DFT-PBEsol run on Rb4Pt2S2TeSe [Cm] (remark: without LO-TO splitting) finished: highest zone-center phonon frequency = 312 cm-1
DFT (LDA) run on Ba2SrAs2 [P-3m1, trigonal], -0.75% (0001) biaxial strain (remark: without LO-TO splitting) finished: highest zone-center phonon frequency = 153 cm-1
DFT-HSE06 run on FrCs2K3Br6 [C2/m] finished: computed band gap = 5.32 eV
DFT-HSE06 run on MoSi2-type Ti2Pd, -1.5% [100] uniaxial strain finished: lowest optical phonon at the zone centre (negative if imaginary) = 149.9 cm⁻¹
PET-MAD-S 1.6 (machine-learned potential) run on CaMgLaAg [F-43m, cubic] finished: lowest optical phonon at the zone centre (negative if imaginary) = 68.04 cm⁻¹
PBEsol+D3 run on LuAl2Si2 [P-3m1, trigonal], -1.6% (0001) biaxial strain finished: volume = 18.2 Å³/atom
DFT-PBEsol run on BaPbGa2Al2Se8 [P422, tetragonal] finished: volume = 26.7 Å³/atom
DFT-PBEsol run on MgO [P3m1, trigonal], +3.6% shear, axes [1-100] and [11-20] (remark: without LO-TO splitting) finished: highest zone-center phonon frequency = 659 cm-1; vs observed: unstrained MgO (rocksalt, Fm-3m): highest zone-centre phonon = 396 cm⁻¹ (single crystal, 300 K, infrared spectroscopic ellipsometry)
PET-OMAD-S (machine-learned potential) run on ZrScRh10 [C2/m, monoclinic], -2.25% [100] uniaxial strain finished: lowest optical phonon at the zone centre (negative if imaginary) = 90.94 cm⁻¹
DFT-r2SCAN run on zinc-blende Si0.5Ge0.5 [F-43m, cubic], +1.2% (110) biaxial strain (remark: without LO-TO splitting) finished: highest zone-center phonon frequency = 412 cm-1; vs observed: Si0.5Ge0.5 (diamond-type random alloy, Fd-3m): highest zone-centre phonon = 490 cm⁻¹ (film, 300 K, Raman scattering)
r2SCAN+SOC run on Ta5Pt [C2/m] finished: formation energy = -0.30 eV/atom
DFT-PBEsol run on La4GeP [P4/mmm, tetragonal] finished: volume = 29.3 Å³/atom
DFT-r2SCAN run on PtSi2 [Pnnm, orthorhombic] finished: lattice constant a = 5.629 Å, lattice constant b = 6.045 Å, lattice constant c = 2.816 Å, density = 8.707 g/cm³, mean distance to the nearest neighbour = 2.391 Å
DFT-HSE06 run on Pb2CdSnTe4 [P4mm, tetragonal], -2.4% biaxial strain parallel to (110), zero out-of-plane strain finished: density of states within about 0.2 eV of the Fermi level = 0.050 states/eV per atom, energy relative to the unstrained cell = 15.18 meV/atom, mean in-plane stress, positive in tension = -3.357 GPa
DFT-PBEsol run on ordered TaGe0.25Si1.75 [Pmm2, orthorhombic] finished: formation energy = -0.47 eV/atom
DFT (LDA) run on CdGaAsS [R3m, rhombohedral], -2% (0001) biaxial strain finished: energy relative to the unstrained cell = 8.345 meV/atom, mean in-plane stress, positive in tension = -2.936 GPa